Calculated properties

compound; symmetry; system; method; remark; result; experimental value
Ga5AlN3As3; P3m1; ε_biax = +2.4% in the (0001) plane, all other strains zero; HSE06; -; density of states within about 0.4 eV of the Fermi level 0.067 states/eV per atom; -
ordered Zr0.2Ti0.8Se2; P-3m1; -; LDA; -; density of states within about 0.4 eV of the Fermi level 0.391 states/eV per atom; -
CsGeBiCl6; P312; same cell size and shape as CsGeBiBr6; mBEEF; -; calculated band gap 3.32 eV; -
K4ThS4; C2/m; -; HSE06; -; bulk modulus 22 GPa; -
HgSnS; Cmcm; under 1 GPa pressure; HSE06; -; density of states within about 0.2 eV of the Fermi level 0.077 states/eV per atom; -
IrSn8; P-62m; -; r2SCAN; -; "density 8.171 g/cm³; mean distance to the nearest neighbour 2.900 Å; lattice constant a 8.041 Å; lattice constant c 4.144 Å; mean distance from the Ir site to its 9 nearest neighbours 2.825 Å"; -
zinc aluminum selenide; R-3m; under biaxial strain of +2% in the (0001) plane; HSE06+D3; -; "lattice constant a 3.917 Å; lattice constant c 38.37 Å; density 4.252 g/cm³; mean distance to the nearest neighbour 2.396 Å; shortest distance from Al to its first shell of neighbours 2.295 Å; longest distance from Al to its first shell of neighbours 2.484 Å"; unstrained ZnAl2Se4 (chalcopyrite type, I-4): density 4.37 g/cm³
YRhC; P42/mmc; -; r²SCAN+rVV10; -; density of states within about 0.2 eV of the Fermi level 0.467 states/eV per atom; -
CrPt2; Immm; on the lattice of NbPt2; HSE06; -; magnetic moment 1.14 μB/atom; -
PtHg4Cu3; Pmmm; -; PET-OMAD-S (machine-learned potential); -; lowest optical phonon at the zone centre (negative if imaginary) 22.62 cm⁻¹; -
lithium aluminum selenide; I4/mcm; -; PBEsol; -; formation energy -0.96 eV/atom; -
RhMn3Ag2; Pm; -; HISS; -; "density of states within about 0.2 eV of the Fermi level 0.346 states/eV per atom; spin polarisation near the Fermi level -15.40 %; largest spin moment on one atom 4.507 μB"; -
MnNiSe2O8; P-3m1; -; HSE12s; not the ground state; magnetic moment 0.58 μB/atom; -
nickel digermanide; Cmce; shear strain of +0.75% between the [100] and [010] directions; r2SCAN; -; "density of states within about 0.4 eV of the Fermi level 0.353 states/eV per atom; energy relative to the unstrained cell 0.087 meV/atom; shear stress 0.272 GPa"; -
cubic aluminum arsenide; -; -; MACE-MPA-0 (machine-learned potential); -; volume 23.4 Å³/atom; volume 22.67 Å³/atom (diffraction)
FeCu2Al4; I4/mmm; -; OFR2; doubtful: it includes the strain energy of another functional's geometry; energy relative to the R3m structure 2.38 meV/atom; -
CoPtAgCu; Pmm2; -; EAM (force field); -; "shear modulus (Hill average) 38.07 GPa; Young's modulus (Hill average) 105.2 GPa; Poisson's ratio (Hill average) 0.381; longitudinal speed of sound in a polycrystal 3.890 km/s; transverse speed of sound in a polycrystal 1.705 km/s; elastic Debye temperature 240.8 K"; -
Mn3Ir4Ga; Pmmm; under biaxial strain of -1.6% in the (001) plane; PBEsol; doubtful; magnetic moment 0.42 μB/atom; -
Mg3Y4Ga; P4/mmm; ε_biax = +4.5% in the (001) plane, all other strains zero; v2-sregTM; -; calculated band gap 0.00 eV; -
PNO2F6; C2/m; under biaxial strain of +2% in the (001) plane; B1WC; -; calculated band gap 5.35 eV; -
V6Ga2C; P4/mmm; -; BEEF-vdW; -; volume 12.9 Å³/atom; -
ScB3N4; P-43m; P-42m order; HSE06; -; "onset of strong absorption (10 per μm) 4.944 eV; reflectance at 589 nm 15.80 %; refractive index at 589 nm 2.319; extinction coefficient at 589 nm 0.000; refractive index at 193 nm 3.267"; -
V2Re2Mo3; C2/m; -; HSE06; -; calculated band gap 0.00 eV; -
rock-salt thallium chloride; -; ε_biax = +2% in the (110) plane, all other strains zero; GW (G0W0 from r²SCAN); -; calculated smallest direct gap 3.948 eV; unstrained TlCl (CsCl structure, Pm-3m): smallest direct gap 3.41 eV (4.2 K, X6+ to X6-)